First-principles data

tin dioxide [No. 154] / MACE-MPA-0 (machine-learned potential) / volume: 19.4 Å³ per atom [experiment: SnO2 (P42/mnm): volume = 11.91 Å³/atom (diffraction)]
alpha-titanium, (11-20) slab, 7.3 Å thin film / PBE / surface energy: 1.88 J/m² [experiment: Ti (P63/mmc): mean surface energy = 1.7 J/m²]